First-principles data

At the hybrid DFT (HSE06) level, tetragonal UB$_{4}$ (space group P4/mbm) shows a lattice constant a of 7.098 Å and a lattice constant c of 4.005 Å. Experiment gives UB4 (P4/mbm) a = 7.075, c = 3.979 Å (UB4 type, X-ray diffraction).
According to HSE06+D3, hexagonal Os$_{2}$Sc (space group P6$_{3}$/mmc) has a spin moment of Os of 0.20 μB.
According to DFT (PBE), orthorhombic Re$_{3}$B (space group Cmcm) has a formation energy of -0.21 eV per atom.
At the DFT (r2SCAN) level, calcite-type ZnCO$_{3}$ shows a formation energy of -1.57 eV per atom. When it is measured, the formation enthalpy is -813 kJ/mol (298 K).
At the PBE+D3 level, BaNd2ZnO5 (space group I4/mcm) shows a static dielectric constant of 27.2. Experiment gives it a static permittivity of 22.6 (ceramic, microwave frequency).
According to BEEF-vdW, with its ensemble's spread, β′-AlTiNi$_{2}$ has a formation energy of -0.62 eV per atom.
At the PET-OMATPES (a learned potential that was trained on r2SCAN), at its own relaxed structure and not DFT's level, FeOCl (space group Pmmn) shows a volume of 17.0 Å³ per atom. When it is measured, the volume is 16.47 Å³/atom (diffraction).
According to RPBE, cubic TiRu$_{2}$Ge (space group Fm-3m) has a formation energy of -0.66 eV per atom.
At the LAK level, monoclinic CdBi$_{2}$S$_{4}$ (space group C2/m) shows a formation energy of -0.54 eV per atom.
According to rev-vdW-DF2, orthorhombic WTe$_{2}$ (space group Pmn2$_{1}$) has a formation energy of -0.07 eV per atom. In the lab, it shows a formation enthalpy of -38 kJ/mol, or -0.131 eV/atom (single crystal, 298.15 K, fluorine combustion calorimetry).
According to OFR2, orthorhombic Ir$_{2}$S$_{3}$ (space group Pbcn) has a volume of 15.7 Å³ per atom.
According to rVV10, hexagonal Co$_{3}$LuB$_{2}$ (space group P6/mmm) has a spin moment of Co of 0.00 μB.
According to HSE06, corrected for spin-orbit coupling, orthorhombic W$_{3}$Al$_{2}$O$_{12}$ has a theoretical band gap of 6.15 eV.
At the HSEsol level, orthorhombic Cd$_{3}$Cs$_{2}$Te$_{4}$ (space group Ibam) shows a theoretical band gap of 2.40 eV. As measured, it has a band gap of 2.45 eV (direct).
According to rVV10, CsCl-type TmCd (space group Pm-3m) has an isotropic shear modulus of 27.0 GPa, an isotropic Young's modulus of 70.8 GPa, an isotropic Poisson's ratio of 0.311, an elastic constant C11 of 79.2 GPa, an elastic constant C12 of 53.8 GPa and an elastic constant C13 of 53.8 GPa.
According to HSE06+D3, SnHf$_{2}$C MAX phase has an elastic constant C33 of 285 GPa, an elastic constant C44 of 123 GPa and an elastic constant C66 of 111 GPa.
At the BLYP level, MnP-type IrSi shows a theoretical band gap of 0.00 eV.
At the rev-vdW-DF2 level, hexagonal CuLa$_{3}$GeSe$_{7}$ (space group P6$_{3}$) shows a lattice constant a of 10.704 Å and a lattice constant c of 6.148 Å. In the lab, CuLa3GeSe7 (P63) shows a = 10.725 Å (hexagonal).
According to r2SCAN+D3, β-brass (ZnCu) has an elastic constant C33 of 158 GPa, an elastic constant C44 of 107 GPa and an elastic constant C66 of 107 GPa. When it is measured, the C44 is 82.4 GPa (experiment).
According to rVV10, half-Heusler CoTiSb has a bulk modulus of 138 GPa.
At the RPBE level, cubic GdN (space group Fm-3m) shows a spin moment of Gd of 6.87 μB. Experimentally, GdN (Fm-3m) has an ordered moment of 7 μB (film, 79.4 nm, for Gd, SQUID saturation magnetisation).
According to hybrid DFT (HSE06), cotunnite-type SnCl$_{2}$ has a formation energy of -1.02 eV per atom. Measurements on it find a formation enthalpy of -325.1 kJ/mol (298 K).
According to DFT (r2SCAN), chalcopyrite SnCdP$_{2}$ (space group I-42d) has a volume of 25.5 Å³ per atom.
At the vdW-DF2 level, trigonal Pb$_{5}$Ge$_{3}$O$_{11}$ (space group P3) shows a bulk modulus of 36 GPa. In the lab, it shows a bulk modulus of 39.44 GPa (trigonal, single crystal, 298 K, Hill average of single-crystal constants, adiabatic, resonance).
According to AM05, portlandite CaO$_{2}$H$_{2}$ has an elastic constant C33 of 32.8 GPa, an elastic constant C44 of 7.6 GPa and an elastic constant C66 of 35.9 GPa. Experiment gives CaO2H2 (P-3m1) a C33 of 33.6 GPa (single crystal, Brillouin scattering), a C44 of 12 GPa (portlandite, single crystal, Brillouin spectroscopy) and a C66 of 35 GPa (portlandite, single crystal, Brillouin spectroscopy).
At the PBE+D3 level, c-Zr$_{3}$N$_{4}$ shows a lattice constant a of 6.720 Å. Measurements on it find a = 6.74 Å (cubic (c-Zr3N4)).
According to G0W0 from HSE06, rock-salt BaS (space group Fm-3m) (on the r2SCAN+rVV10 structure) has a theoretical least direct gap of 4.23 eV. Experiment gives BaS (Fm-3m) a smallest direct gap of 3.94 eV (NaCl type, single crystal, 2 K, direct gap at X point).
According to DFT (r2SCAN), orthorhombic PbCl$_{2}$ has a formation energy of -1.40 eV per atom. Experiment gives it a formation enthalpy of -359.1 kJ/mol, or -1.241 eV/atom (C23, 298 K).
At the BEEF-vdW level, orthorhombic Ag$_{2}$NbS$_{8}$P$_{2}$ (space group Pnma) shows a lattice constant a of 12.623 Å, a lattice constant b of 27.027 Å and a lattice constant c of 6.918 Å. Measurements on it find a = 12.219, b = 26.372, c = 6.752 Å (diffraction, on the paper's own axes).
At the B3LYP level, orthorhombic FeDyO$_{3}$ (remark: in its own antiferromagnetic order; 4f moments left out) shows a magnetic moment of 0.00 μB per atom.
At the r2SCAN+U level, hexagonal Ce$_{2}$O$_{3}$ (remark: in its own antiferromagnetic order) shows a magnetic moment of 0.00 μB per atom.
According to PBE+D3, tetragonal FeTe (space group P4/nmm) has a spin moment of Fe of 2.01 μB. Experiment gives it an ordered moment of 2.3 μB (for Fe, approximate).